Computed values

Crystal	Space group	System	Functional	Remark	Calculated band gap [eV]	experimental value
WTa2PdBi12O28	P1	-	HSE06	-	1.97	-
SrBi2O4	P42/mbc	-	HSE06	-	3.67	-
B7O2N5F2	P2_1	-	r2SCAN+rVV10	-	5.20	-
dinickel orthosilicate (Ni2SiO4)	Fd-3m	-	B3LYP	-	4.72	-
ordered Ga0.5Al15.5Sb19	R3	-	HSE06	-	1.19	-
MgGe2Te2	P-3m1	-	HSE06	-	0.00	-
Nd7Pt3	P63mc	-	r²SCAN	4f levels left out	0.00	-
MoW2TaNaO12	C2/c	-	HSE06	-	4.22	-
KSbS2	R-3	-	HSE06	-	3.12	KSbS2 (C2/c): band gap = 1.67 eV (polycrystal, 300 K, database entry flagged as not calculated)
Al2Hg2Li4SiS9	C2	-	HSE06	-	3.04	-
Ba6BiAlB6O18	R-3	-	HSE06	-	5.33	-
Sn2Ca6O	Fm-3m	-	HSE06	-	0.65	-
IrCu8Ba7Si16O48	P1	-	HSE06	-	2.32	-
Mo3Cu2BaNa2O12	I4_1/acd	-	HSE06	-	2.49	-
IrCuBa2O6	I4/m	-	r2SCAN+U	-	0.70	-
Mg25Cs2H52	P1	-	HSE06	-	4.19	-
rosiaite-type strontium metaantimonate	-	start: r²SCAN	GW (G0W0@r2SCAN)	-	5.68	band gap = 5.0 eV (powder, optical)
LuN	Fm-3m	-	HSE06	-	0.81	band gap = 1.55 eV (rock-salt)
pseudocubic cadmium indium selenide	-	-	DD-RSH-CAM with spin-orbit coupling	-	2.07	band gap = 1.55 eV (photocurrent spectral response in a photoelectrochemical cell)
ZrCaN2	I4_1/amd	-	r²SCAN	-	0.38	-
WSi2P4	P6_3/mmc	-	HSE06	-	1.10	-
MgSiP2	P41212	-	HSE06	-	2.12	MgSiP2 (chalcopyrite, I-42d): band gap = 2.03 eV
Cd8Hg23EuS32	P-42m	-	r2SCAN+rVV10	-	0.00	-
Cd2SiO3F2	Cmc2_1	-	HSE06	-	3.83	-
Ir16CuSr7O48	P31m	-	r²SCAN	-	0.16	-
Na3NiHfV3O12	Ia-3	-	HSE06	-	4.30	-
Sc4TeSe4	I4/m	-	r²SCAN	-	0.00	-
GaLa2Ca	P4/mmm	-	r²SCAN	-	0.00	-
AlSbO4	P2/c	-	HSE06	-	4.18	-
Ca2SrGeS4	P2_1/c	-	DD-r2SCANH with spin-orbit coupling	-	2.98	-
strontium magnesium tantalate (Sr3MgTa2O9)	P2_1/c	-	HSE06	-	5.24	-
yttrium orthoborate (YBO3)	R-3c	-	HSE06	-	7.04	-